compound; space group; system; measured; method; result
Cs2S; Fm-3m; -; -; r2SCAN meta-GGA; "slope of wavenumber versus pressure for the highest mode at the Brillouin zone centre 18.02 cm⁻¹ per GPa; Grüneisen parameter γ of the highest Γ-point mode 2.09; pressure slope dν/dP of the highest-wavenumber Raman band 6.61 cm⁻¹ per GPa; lowest Grüneisen coefficient of Brillouin-zone-centre vibrations with frequencies exceeding 50 cm⁻¹ 1.61; bulk modulus B under hydrostatic conditions 15 GPa; frequency of the highest optical mode at q = 0 neglecting LO–TO splitting 132 cm⁻¹"
NbO2F; Imma; -; NbO2F (alloy, Pm-3m): band gap = 3.1 eV (diffuse reflectance); r2SCAN meta-GGA; calculated band gap 1.7 eV
YAuAl3; I4mm; -; -; phonons alone in r2SCAN, at 300 K; electron mean free path λ at 300 K (r2SCAN) 13.3 nm
ordered Na0.5Li0.5Cl; R-3m, rhombohedral; -; -; r2SCAN+rVV10; "min. optical phonon freq. 125 cm⁻¹; lowest IR-active phonon frequency 171 cm⁻¹; negative-permittivity bandwidth in the 30–330 cm⁻¹ range 78 cm⁻¹"
HfSe3; P21/m, monoclinic; temperature: 300; -; Boltzmann equation in PET-OMAD (on a structure that the potential relaxed and DFT didn't); "average lattice thermal conductivity at 300 K from the Boltzmann transport equation with a machine-learned potential 3.60 W m-1 K-1; phonon thermal conductivity in the direction of highest conductivity at 300 K from Boltzmann transport calculations with an ML potential 5.50 W m-1 K-1; smallest eigenvalue of κ_lat (ML potential, phonon BTE, T = 300 K) 0.30 W m-1 K-1; highest-to-lowest directional ratio of lattice thermal conductivity κ_l at 300 K obtained by solving the BTE with a machine learning potential (MLP) 15.78; isotopically pure mean κ_L at 300 K (MLIP, BTE) 3.60 W m-1 K-1; mean frequency-normalised phonon linewidth at 300 K from MLIP-based Boltzmann transport 2.7 %"
BaOsO3; Pm-3m, cubic; -; -; r2SCAN, for the best-conducting or the mean polarisation; lowest plasmon energy (best-conducting or mean polarization) 1.71 eV
LiAg2Sn; P4/mmm, tetragonal; -; LiAg2Sn (Fm-3m): volume = 17.90 Å³/atom (293 K, diffraction); r2SCAN meta-GGA; V/N 18 Å³/atom
KSr2Cu2I2; P-6m2, hexagonal; -; -; r2SCAN meta-GGA; formation energy -0.9 eV per atom